First-principles data

| Compound | Space group | Case | Functional | Remark | Result | lab value |
|---|---|---|---|---|---|---|
| KO$_{5}$PZr | #15 | - | PBEsol | without LO-TO splitting | top zone-centre optical mode 1042 1/cm | - |
| GaSiTi | #63 | under 9 GPa | HSE06 | without LO-TO splitting | top zone-centre optical mode 436 1/cm | - |
| ScPt5Si | P4/mmm | - | r²SCAN+SOC | - | enthalpy of formation -0.98 eV per atom | - |
| LaPt3 | Pm-3m | on the lattice of LaSn3 | r2SCAN | - | average nearest-neighbor distance 3.393 Å; mean distance d$_{avg}$ of the 12 nearest atoms from the Pt site 3.393 Å | - |
| CaCsI$_{6}$La | #149 | - | HSE06 | - | theoretical E$_{gap}$ 4.64 eV | - |
| Al$_{2}$AsP | #26 | uniaxially strained by +0.5% along [100] | r2SCAN | - | lowest zone-centre optic mode frequency (negative when imaginary) 80.50 1/cm; orientation-averaged phonon thermal conductivity at room temperature 48.76 W m⁻¹ K⁻¹; κ$_{l}$,avg (300 K, no isotope scattering) 48.76 W m⁻¹ K⁻¹ | - |
| In2Ga2AsSb3 | Pm | - | r2SCAN | - | cell parameter a 7.254 Å; unit-cell parameter b 4.377 Å; c lattice constant 7.629 Å; density 5.548 g/cm³; average nearest-neighbor distance 2.628 Å; lattice parameter β (conventional cell) 90.18 degrees | - |
| ScAl3O6 | P-6m2 | - | SevenNet-l3i5 (machine-learned potential) | - | volume per atom 10.4 Å^3/atom | - |
| manganese orthostannate | #65 | - | PBEsol+SOC | - | theoretical E$_{gap}$ 0.57 eV | - |
| Bi$_{2}$GeO$_{5}$ | #36 | (100) biaxial strain, ε = +1.5% | HSE12s | - | theoretical E$_{gap}$ 3.84 eV | Bi2GeO5 (orthorhombic, Cmc21): optical gap 3.35 eV (powder, nanostructure, from absorption edge near 370 nm, nanosheet microflowers, UV-vis diffuse reflectance) |
| Ge$_{2}$Si | #140 | - | LDA | - | N(E) within ~0.2 eV of E$_{F}$ 0.395 states/eV per atom | - |
| Ag$_{2}$Zn | #139 | (100) biaxial strain, ε = +1.2% | optB88-vdW | doubtful: the differences between the cells may be largely numerical noise or rounding | lowest zone-centre optic mode frequency (negative when imaginary) 77.88 1/cm | - |
| PdAu2Zn2 | R-3m | -0.5% biaxial strain in the (0001) plane | r2SCAN | - | lowest zone-centre optic mode frequency (negative when imaginary) 93.99 1/cm | - |
| orthorhombic tridymite (SiO2) | C2221 | at 4.5 GPa | r2SCAN | - | volume per atom 12.7 Å^3/atom | SiO2 (C2221) at ambient pressure: volume 15.08 Å³/atom (diffraction) |
| Ir$_{5}$Ru$_{3}$ | #123 | - | SevenNet-l3i5 (machine-learned potential) | - | elastic tensor component C$_{44}$ 174.7 GPa; Poisson's ratio ν$_{H}$ in the Hill approximation 0.337; longitudinal wave speed c$_{L}$ in a polycrystal 5.260 km s⁻¹; polycrystalline transverse sound velocity 2.607 km s⁻¹; θ$_{D}$ from elastic constants 359.0 K | - |
| Ga$_{2}$MgTe$_{4}$ | #111 | - | PBEsol | - | enthalpy of formation -0.41 eV per atom | - |
| CaF2-type cobalt disilicide | - | (110)-plane biaxial strain: +3%, cell clamped out of plane | SCAN+rVV10 | - | N(E) within ~0.2 eV of E$_{F}$ 0.349 states/eV per atom; mean Fermi velocity ⟨v$_{F}$⟩ 7.410 10⁵ m/s; E$_{strain}$ 29.13 meV atom⁻¹; ⟨σ$_{∥}$⟩ (tension positive) 11.42 GPa | - |
| MgRh$_{5}$ | #155 | under 3 GPa | HSE06 | without LO-TO splitting | top zone-centre optical mode 340 1/cm | - |
| CGaSc$_{2}$Zr | #123 | - | r2SCAN | - | volume per atom 17.8 Å^3/atom | - |
| Ag$_{3}$AlLa$_{2}$ | #8 | - | HSE06 | - | theoretical E$_{gap}$ 0.00 eV | - |
| Br$_{6}$SrTh | #12 | - | rVV10 | doubtful | average electron effective mass 8.73 mₑ | - |
| Cd4SSeTe2 | P3m1 | - | r2SCAN | - | enthalpy of formation -0.65 eV per atom | - |
| AsPdSr | #194 | - | MS-B86bl | - | volume per atom 24.2 Å^3/atom | - |
| Ga$_{2}$GeN$_{4}$Zn | #6 | - | r2SCAN | without LO-TO splitting | top zone-centre optical mode 784 1/cm | - |
| CuHf$_{2}$Sb$_{3}$ | #115 | - | PET-OMat-S (machine-learned potential) | - | volume per atom 21.9 Å^3/atom | volume 22.03 Å³/atom (diffraction) |
| MgZn3Se3Te | Amm2 | - | LDA | - | volume per atom 24.0 Å^3/atom | - |
| MgTlO6I | P312 | - | PBEsol | - | G$_{H}$ 50.48 GPa; Young's modulus (Voigt–Reuss–Hill average) 133.2 GPa; elastic tensor component C$_{11}$ 223.3 GPa; elastic tensor component C$_{12}$ 99.84 GPa; elastic tensor component C$_{13}$ 77.31 GPa | - |
| PRuV | #216 | - | LDA | doubtful: the gap is so narrow that the bands may be crossed or inverted | theoretical E$_{gap}$ 0.03 eV | - |
| Al$_{3}$Ba$_{2}$Cu$_{6}$Sr | #12 | - | r2SCAN | - | volume per atom 22.3 Å^3/atom | - |
| CuAl2-type NiTa$_{2}$ | - | (001) biaxial strain, ε = -1.5% | PET-MAD-S 1.6 (machine-learned potential) | - | volume per atom 15.0 Å^3/atom | unstrained NiTa2 (I4/mcm): volume 15.55 Å³/atom (diffraction) |
| LiCdAs | P63mc | - | PBEsol | - | enthalpy of formation -0.41 eV per atom | - |
| Al$_{3}$Ni$_{2}$Y | #191 | - | MACE-MPA-0 (machine-learned potential) | - | volume per atom 15.9 Å^3/atom | - |